Crystal & Symmetry & System & Functional & Remark & Result & experiment \\
\hline
B4N2PAs & R3m & -1% uniaxial strain along [0001] & DFT (PBEsol) & - & density of states N(E) averaged over approximately E_F ± 0.2 eV 0.037 states/eV per atom; E(ε) − E(0) 1.481 meV per atom; stress along the uniaxial loading direction (positive for tension) -5.398 GPa & - \\
Mg2Er & Fd-3m & - & DFT (PBEsol) & doubtful & density of states N(E) averaged over approximately E_F ± 0.2 eV 2.864 states/eV per atom; spin polarisation of the electronic states near the Fermi level -74.15 % & - \\
Li4ZrS4 & I-42m & - & DFT (PBEsol) & - & reciprocal of the direction-averaged inverse hole effective mass 1.534 m₀; Hill-averaged shear modulus G_H 13.29 GPa; Young's modulus (Voigt–Reuss–Hill average) 34.14 GPa; elastic stiffness constant C11 59.25 GPa; elastic stiffness constant C12 14.16 GPa & - \\
orthorhombic InVO4 (indium vanadate) & Pnc2 & - & DFT (PBEsol) & without LO-TO splitting & highest-frequency Γ mode without LO–TO splitting 862 cm⁻¹ & InVO4 (Cmcm): highest zone-centre phonon = 918 cm⁻¹ (Raman) \\